DFT results

Task: estimate the PET-OMat-S+D3(BJ) (machine-learned potential) result for 24R-SiC [R3m] (at 8 GPa).
Answer: cell volume per atom 10 A^3/atom
In experiments on SiC (24-layer polytype, R3m) at ambient pressure, the volume is 10.37 Å³/atom (diffraction).

Task: estimate the SevenNet-0 (machine-learned potential) result for SiGe [#156].
Answer: cell volume per atom 22 A^3/atom

Q: What does vdW-DF-cx give for Cu6AlSn [#25]?
A: The cell volume per atom is 13 A^3/atom.

Q: What does PET-OMat-S (machine-learned potential) give for Ga6PAs2Sb3 [#156]?
A: The cell volume per atom is 26 A^3/atom.

Q: What does PBEsol give for Hg2P3Cl [C2/c] (-0.8% uniaxial strain along [100])?
A: The cell volume per atom is 22 A^3/atom.

Q: What does PBEsol give for LiAlS2 [#47]?
A: The cell volume per atom is 21 A^3/atom.

Task: estimate the PET-OMat-S (machine-learned potential) result for MnFe3Ge8 [#21] (+2% uniaxial strain along [010]).
Answer: cell volume per atom 15 A^3/atom

Q: What does PET-OMat-S (machine-learned potential) give for Pd2Si [#194] (at 3 GPa)?
A: The cell volume per atom is 14 A^3/atom.
Experimentally, Pd2Si (P-62m) at ambient pressure has a volume of 13.94 Å³/atom (diffraction).

Q: What does SevenNet-l3i5 (machine-learned potential) give for NaLiTaNbO6 [#5] (+1% biaxial strain in the (100) plane)?
A: The cell volume per atom is 14 A^3/atom.

Task: estimate the EAM (force field) result for antifluorite Mg2Pb (+1.5% uniaxial strain along [001]).
Answer: cell volume per atom 31 A^3/atom
In the lab, unstrained Mg2Pb (Fm-3m) shows a volume of 26.38 Å³/atom (293 K, diffraction).

Q: What does r2SCAN give for lacunar spinel Mo4AlS8 [#216]?
A: The cell volume per atom is 18 A^3/atom.
As measured, it has a volume of 17.65 Å³/atom (diffraction).

Q: What does PBEsol give for BaY2HfO6 [#155]?
A: The cell volume per atom is 15 A^3/atom.

Q: What does PBE give for InGaAlP3 [#8]?
A: The cell volume per atom is 23 A^3/atom.

Q: What does PET-OMat-S (machine-learned potential) give for In3V2As3 [#155]?
A: The cell volume per atom is 20 A^3/atom.

Q: What does PBE give for Si4GeC3 [#215]?
A: The cell volume per atom is 13 A^3/atom.

Q: What does PBE give for InGa3As2Sb2 [#35] (+1% biaxial strain in the (001) plane)?
A: The cell volume per atom is 29 A^3/atom.

Task: estimate the PET-MAD-S 1.6 (machine-learned potential) result for BaSrTiHfO6 [I-4] (-1% biaxial strain in the (110) plane).
Answer: cell volume per atom 13 A^3/atom

Task: estimate the GFN1-xTB (tight binding) result for SiGe2C [#115] (+0.5% uniaxial strain along [100]).
Answer: cell volume per atom 18 A^3/atom

Q: What does PBE give for Cr3Ge [#223] (+1% biaxial strain in the (001) plane)?
A: The cell volume per atom is 12 A^3/atom.

Task: estimate the PBE result for Ge3Si5 [#160].
Answer: cell volume per atom 22 A^3/atom

Task: estimate the MACE-MPA-0 (machine-learned potential) result for CoCuAl5 [#8] (+2.4% uniaxial strain along [010]).
Answer: cell volume per atom 14 A^3/atom

Task: estimate the PBE result for Pb3SnTi2O9 [#99].
Answer: cell volume per atom 14 A^3/atom

Q: What does r²SCAN+rVV10 give for GeSb2S4 [R-3m] (+1% biaxial strain in the (0001) plane)?
A: The cell volume per atom is 23 A^3/atom.

Q: What does PET-MAD-S 1.6 (machine-learned potential) give for La2AgInSb4 [P-4m2] (at 6 GPa)?
A: The cell volume per atom is 25 A^3/atom.

Q: What does Stillinger-Weber (force field) give for CdHgSe2 [#160] (-2% biaxial strain in the (0001) plane)?
A: The cell volume per atom is 27 A^3/atom.

Q: What does PET-OMat-S (machine-learned potential) give for CdMnSe2 [#8] (-1.6% biaxial strain in the (010) plane)?
A: The cell volume per atom is 27 A^3/atom.

Task: estimate the r2SCAN result for PtSn4 [#68] (+0.5% biaxial strain in the (001) plane).
Answer: cell volume per atom 24 A^3/atom
Measurements on unstrained PtSn4 (Ccce) find a volume of 23.39 Å³/atom (diffraction).

Q: What does MACE-MPA-0 (machine-learned potential) give for La4Hf3O12 [R-3]?
A: The cell volume per atom is 14 A^3/atom.

Q: What does PET-MAD-S 1.6 (machine-learned potential) give for NbSi7C8 [#156] (+3% biaxial strain in the (0001) plane)?
A: The cell volume per atom is 11 A^3/atom.

Q: What does PBEsol give for Pb2ZrTiO6 [#123]?
A: The cell volume per atom is 13 A^3/atom.

Task: estimate the r2SCAN result for trigonal Te [P3121] (+0.5% biaxial strain in the (0001) plane).
Answer: cell volume per atom 36 A^3/atom
In the lab, unstrained Te (P3121) shows a volume of 34.00 Å³/atom (diffraction).

Q: What does PBEsol give for LiBiO3 [R-3c] (-1% biaxial strain in the (0001) plane)?
A: The cell volume per atom is 12 A^3/atom.